{"compound": "BaPbHf2O6", "space_group": "#44", "method": "RS-DDH+SOC", "theoretical band gap E_g [eV]": 4.9}
{"compound": "TaMo3", "space_group": "#71", "system": "[010]–[001] shear strain: +1.5%", "method": "DFT-PBEsol", "density of states within about 0.2 eV of the Fermi energy [states/eV per atom]": 0.471, "average electron speed at the Fermi level [10⁵ m/s]": 7.425, "E(ε) − E(0) [meV per atom]": 1.649, "shear stress [GPa]": 2.252}
{"compound": "VTaP2", "space_group": "#44", "system": "in the unit cell of VMoP2", "method": "LDA+SOC", "theoretical band gap E_g [eV]": 0.0}
{"compound": "Mo3Ir", "space_group": "#223", "system": "-2% strain applied along the [111] axis", "method": "DFT-PBEsol", "V/N [A^3/atom]": 15}
{"compound": "LiHSe", "space_group": "#38", "method": "RPA@r2SCAN", "remark": "doubtful: it includes the strain energy of another functional's geometry", "enthalpy of formation [eV/atom]": -0.6}
{"compound": "WMo3S8", "space_group": "P-6m2", "method": "DFT (LDA)", "theoretical direct gap E_g,dir [eV]": 1.647}
{"compound": "Y2MoO2", "space_group": "#139", "method": "r2SCAN+SOC", "remark": "not the ground state", "density of states within about 0.2 eV of the Fermi energy [states/eV per atom]": 0.144, "highest spin moment of any atom [Bohr magnetons]": 3.118, "maximum absolute local orbital moment [Bohr magnetons]": 0.007}
{"compound": "PdRh2Pt", "space_group": "#119", "method": "SevenNet-l3i5 (machine-learned potential)", "bulk modulus [GPa]": 233}
{"compound": "Pd5In", "space_group": "#155", "method": "PBEsol+DMFT", "theoretical band gap E_g [eV]": 0.0}
{"compound": "MgTl2S4", "space_group": "#166", "system": "in the unit cell of MgTl2Se4", "method": "BEEF-vdW", "remark": "without LO-TO splitting", "ω_max(Γ) [cm^-1]": 313}
{"compound": "Eu2Mg4AgAu", "space_group": "#38", "method": "PBEsol+U", "density of states within about 0.4 eV of the Fermi energy [states/eV per atom]": 0.533, "spin polarisation near the Fermi level [%]": 4.54, "highest spin moment of any atom [Bohr magnetons]": 6.770}
{"compound": "Cs2BaCl2Br2", "space_group": "#139", "method": "DFT (LDA)", "conduction-band effective mass [m_0]": 0.40}
{"compound": "YHfCu4", "space_group": "#123", "method": "WC", "enthalpy of formation [eV/atom]": -0.1}
{"compound": "Cu3Au-type Pt3In", "system": "+2.25% strain applied along the [111] axis", "method": "DFT-HSE06", "min. optical phonon freq. at Γ (imag. as negative) [cm^-1]": 97.89}
{"compound": "LiCuGa2Se4", "space_group": "#82", "system": "-0.75% strain applied along the [110] axis", "method": "DFT-PBEsol", "remark": "without LO-TO splitting", "ω_max(Γ) [cm^-1]": 378}
{"compound": "W3TiRh2", "space_group": "#42", "method": "BEEF-vdW", "V/N [A^3/atom]": 16}
{"compound": "RbAuSe2O8", "space_group": "P-1", "method": "DFT-r2SCAN", "V/N [A^3/atom]": 16, "observed": "RbAuSe2O8 (C2/m): volume 15.55 Å³/atom (diffraction)"}
{"compound": "Sc2TiGa", "space_group": "P4/mmm", "method": "DFT-HSE06", "C13 [GPa]": 74.86, "C33 [GPa]": 105.0, "C44 [GPa]": 96.60, "ν_VRH": 0.248, "v_L (polycrystal) [km/s]": 5.911, "transverse wave speed c_T in a polycrystalline solid [km/s]": 3.423}
{"compound": "InAlPSb", "space_group": "#115", "method": "DFT-PBEsol", "C44 [GPa]": 36.76, "ν_VRH": 0.288, "empirical-model Hv [GPa]": 4.462, "v_L (polycrystal) [km/s]": 4.684, "transverse wave speed c_T in a polycrystalline solid [km/s]": 2.556, "Debye temperature from elastic constants [K]": 282.8}
{"compound": "AgSc2In", "space_group": "#47", "method": "DFT-PBEsol", "bulk modulus [GPa]": 83}
{"compound": "kesterite-type Cu2ZnSnS4", "method": "vdW-DF2", "V/N [A^3/atom]": 22, "observed": "volume 20.02 Å³/atom (293 K, diffraction)"}
{"compound": "CrAlF6", "space_group": "R-3", "method": "DFT-r2SCAN", "V/N [A^3/atom]": 11}
{"compound": "CoCu7", "space_group": "Fmmm", "method": "MACE-MPA-0 (machine-learned potential)", "bulk modulus [GPa]": 135}
{"compound": "HfAuGa", "space_group": "#216", "method": "PET-OMAD-S (machine-learned potential)", "enthalpy of formation [eV/atom]": -0.5}